Crystal  Space group  Method  Remark  Result  measured
cubic Cs₂PdI₆ (cesium palladium iodide)  Fm3̄m, No. 225  r²SCAN  -  volumetric mass density 4.93 g/cm3; E_hull (compound itself excluded from the hull) -18 meV/atom; crystal binding energy relative to isolated atoms 2.38 eV/atom  -
KBiTi2O6  Imm2  r²SCAN  -  volume per atom 14 Å^3/atom  -
cubic intermetallic Co₃Ga  Pm3̄m, No. 221  r²SCAN  the magnetic order is undecided  maximum atomic magnetic moment μ_max 1.79 μ_B; μ0M 1.25 T; Fermi-level spin polarization magnitude 67 %; energy of the lowest non-ferromagnetic order relative to the ferromagnetic state 0.0 meV per magnetic atom  -
UNiGe  Pnma  r²SCAN  -  volumetric mass density 11.41 g/cm3; E_hull (compound itself excluded from the hull) -61 meV/atom; crystal binding energy relative to isolated atoms 5.19 eV/atom; density of states at the Fermi energy 0.67 per eV per atom  -
Sc5Ga3  Cmcm  r²SCAN  -  formation energy from the elements -0.5 eV/atom  Sc5Ga3 (P63/mcm): formation enthalpy = -475 kJ/mol (give or take 0.021, by high-temperature direct synthesis calorimetry)
Cs3NiO2(O2)2  P-1  r²SCAN  -  formation energy from the elements -1.1 eV/atom  -
monoclinic TmSeO₃Br  P2₁/m, No. 11  r²SCAN  -  volume per atom 21 Å^3/atom  -
RbCrH2O  Ama2  HSE  -  maximum atomic magnetic moment μ_max 2.13 μ_B; μ0M 0.00 T; energy of the lowest non-ferromagnetic order relative to the ferromagnetic state -74 meV per magnetic atom  -
rhombohedral ordered Cs₀.₈K₀.₂F  R3̄m, No. 166  HSE  -  formation energy from the elements -2.7 eV/atom  -
trigonal TlCuRe₂O₈ (thallium copper rhenium oxide)  P3̄m1, No. 164  r²SCAN+rVV10  -  bulk modulus 40 GPa  -
cubic SbAsO₃  F4̄3m, No. 216  GGA-PBE  -  volume per atom 20 Å^3/atom  SbAsO3 (P21/c): volume = 16.22 Å³/atom (diffraction)
cubic BiK₃  -  r²SCAN  -  volumetric mass density 3.40 g/cm3; E_hull (compound itself excluded from the hull) 13 meV/atom; crystal binding energy relative to isolated atoms 1.71 eV/atom  BiK3 (hexagonal, P63/mmc): density = 2.98 g/cm³ (calculated (X-ray) density)
hexagonal intermetallic Zr₃Rh₃AlSn₂  P6̄2m, No. 189  GGA-PBE  -  magnetization M 0.0 μ_B/atom  -
monoclinic La₂Mn₂Ti₂O₁₁ (lanthanum manganese titanium oxide)  Cm, No. 8  HSE  -  calculated E_gap 2.0 eV  -
NiMnFeO4  Imma  r²SCAN+U  -  formation energy from the elements -1.7 eV/atom  -
tetragonal intermetallic TiHg  P4/mmm, No. 123  r²SCAN  -  maximum atomic magnetic moment μ_max 0.95 μ_B; μ0M 0.00 T; Fermi-level spin polarization magnitude 0.0 %; energy of the lowest non-ferromagnetic order relative to the ferromagnetic state -4 meV per magnetic atom  -